Computed values

| Formula | Symmetry | observed | Method | Remark | Result |
|---|---|---|---|---|---|
| Al$_4$Sn$_9$Sr$_7$ | Fmm2 | - | r2SCAN | - | atomic volume 31.1 Å3/atom |
| AlAu$_2$Ni | P4/mmm | - | r2SCAN | - | per-atom electron population of the occupied Au(5d) states 9.6; DOS-weighted average of E − E$_F$ over occupied Au 5d states -5.60 eV; per-atom electron population of the occupied Ni(3d) states 8.9; DOS-weighted average of E − E$_F$ over occupied Ni 3d states -1.52 eV; per-atom electron population of the occupied Al(3p) states 2.4; DOS-weighted average of E − E$_F$ over occupied Al 3p states -4.90 eV |
| Mn2O(PO4)2 | Pnma | - | HSE06 | - | largest absolute integrated magnetization in any Mn atomic sphere 2.65 Bohr magnetons |
| InPtTe$_4$ | C2/m | - | r2SCAN+rVV10 | - | per-atom electron population of the occupied Pt(5d) states 8.9; DOS-weighted average of E − E$_F$ over occupied Pt 5d states -4.10 eV; per-atom electron population of the occupied In(5s) states 1.2; DOS-weighted average of E − E$_F$ over occupied In 5s states -5.93 eV; per-atom electron population of the occupied In(5p) states 1.9; per-atom electron population of the occupied Te(5s) states 1.8 |
| AgMg$_5$Ni$_4$ | P4/mmm | - | r2SCAN | metallic, and in good metals electrons carry most of the heat | bulk-to-shear modulus ratio 1.90; compressional wave velocity 5.34 km s⁻¹; sound velocity v$_T$ (shear mode) 2.97 km s⁻¹; mean sound speed 3.31 km s⁻¹; Debye temperature T$_D$ 403 K; minimum phonon thermal conductivity 1.1 W/(m K) |
| La4BiSe2S | Imma | - | r2SCAN+rVV10 | - | reflectivity (450 nm) 27 %; reflectivity (550 nm) 24 %; reflectivity (633 nm) 18 %; reflectivity (650 nm) 17 % |
| ordered Ba$_{0.5}$Sr$_{0.5}$Sn | Pmc2$_1$ | - | r2SCAN | - | bulk modulus B 34 GPa |
| C$_8$H$_7$NS | P2$_1$ | - | r2SCAN+rVV10 | - | per-atom electron population of the occupied S(3p) states 3.9; centre of gravity of the occupied S 3p states with respect to the top of the valence band -3.10 eV |
| FeGeIrO$_6$ | P$\bar{3}$1c | - | r2SCAN+U | - | per-atom electron population of the occupied Ir(5d) states 6.4; DOS-weighted average of E − E$_F$ over occupied Ir 5d states -4.35 eV; per-atom electron population of the occupied O(2p) states 4.9; DOS-weighted average of E − E$_F$ over occupied O 2p states -4.29 eV |
| Ag$_7$BaZn$_5$ | Imm2 | - | r2SCAN | - | maximum ρλ over the transport axes 15.5 ×10⁻¹⁶ Ω m² |
| Te$_2$Ti | P6$_3$mc | Te2Ti (1T, CdI2-type trigonal, P-3m1): bulk modulus 28.6 GPa (powder, high-pressure synchrotron XRD); Te2Ti (hexagonal, P-3m1): density 6.34 g/cm³ | r2SCAN+rVV10 | - | shear modulus 16.5 GPa; Young's modulus 41.7 GPa; ν 0.26; mass per unit volume 6.03 g/cc; bulk modulus B 26.6 GPa; universal anisotropy index A^U 1.8 |
| CuRhTi | C2/c | - | r2SCAN | - | imaginary part of the interband dielectric function at 0.5 eV 31; imaginary part of the interband dielectric function at 0.75 eV 35; imaginary part of the interband dielectric function at 1 eV 32; imaginary part of the interband dielectric function at 1.25 eV 24; imaginary part of the interband dielectric function at 1.5 eV 24; imaginary part of the interband dielectric function at 2 eV 29 |
| HRbS$_3$ | P2$_1$ | - | r2SCAN with spin–orbit coupling | - | valence-band spin splitting 0.00 meV; spin splitting of the conduction band 0.00 meV |
| Cu2Ge2AsP3 | C2 | - | r2SCAN | - | stiffness matrix element C$_{11}$ 132 GPa; stiffness matrix element C$_{12}$ 76.6 GPa; stiffness matrix element C$_{13}$ 60.6 GPa; stiffness matrix element C$_{22}$ 98.2 GPa; stiffness matrix element C$_{23}$ 78.2 GPa; stiffness matrix element C$_{33}$ 133 GPa |
| Hf$_5$Ru$_6$Ta | Immm | - | r2SCAN | - | per-atom electron population of the occupied Hf(5d) states 2.9; DOS-weighted average of E − E$_F$ over occupied Hf 5d states -3.41 eV; per-atom electron population of the occupied Ta(5d) states 3.7; DOS-weighted average of E − E$_F$ over occupied Ta 5d states -3.58 eV; per-atom electron population of the occupied Ru(4d) states 7.3; DOS-weighted average of E − E$_F$ over occupied Ru 4d states -3.28 eV |
| BiNiO$_6$Rh | P4$_2$nm | - | r2SCAN+U | - | per-atom electron population of the occupied Rh(4d) states 6.7; centre of gravity of the occupied Rh 4d states with respect to the top of the valence band -3.87 eV; per-atom electron population of the occupied O(2p) states 4.9; centre of gravity of the occupied O 2p states with respect to the top of the valence band -2.99 eV |
| Au$_8$Ga$_2$Zn | P$\bar{1}$ | - | r2SCAN | - | enthalpy of formation -0.13 eV per atom |
| GeLiO$_5$U | C2/c | - | r2SCAN+U | - | theoretical band gap 2.58 eV |
| AgBaS$_3$Y | Cmcm | - | r2SCAN shifted to the HSE06 gap | - | refractive index n (λ → ∞) 2.40; electronic contribution to the dielectric constant 5.75; RI at 589 nm 2.53; long-wavelength refractive-index anisotropy 0.056; birefringence value (Δn) at λ = 589 nm 0.068; direct optical absorption onset E$_{onset}$ at 1 μm⁻¹ 3.07 eV |
| C13H16FNO | P21 | - | r2SCAN+rVV10 | - | per-atom electron population of the occupied N(2p) states 3.8; centre of gravity of the occupied N 2p states with respect to the top of the valence band -4.76 eV; per-atom electron population of the occupied F(2p) states 5.3; centre of gravity of the occupied F 2p states with respect to the top of the valence band -5.74 eV |
| PuSi$_2$ | P6/mmm | - | r2SCAN | - | average atomic basin volume of plutonium from Bader analysis 20.4 Å^3; average atomic basin volume of silicon from Bader analysis 17.9 Å^3 |
| GaO$_6$Sc$_2$V | R3 | - | r2SCAN+U | - | principal EFG component V$_{zz}$ at the Ga site 1.78 ×10²¹ V/m²; asymmetry parameter of the electric field gradient at Ga 0.00; size of the Ga NMR quadrupolar coupling C$_Q$ 7.37 MHz; frequency of the uppermost Ga NQR line 3.68 MHz; principal EFG component V$_{zz}$ at the V site 8.24 ×10²¹ V/m²; asymmetry parameter of the electric field gradient at V 0.02 |
| BaSr3Ni | Pm-3m | - | r2SCAN | - | shortest Sr–Ni bond length 3.05 angstrom; shortest Ba–Sr bond length 4.31 angstrom |
| AsGeRh$_2$ | Pmc2$_1$ | - | r2SCAN | - | ε$_1$ at 633 nm 14; ε$_2$ at 633 nm 22 |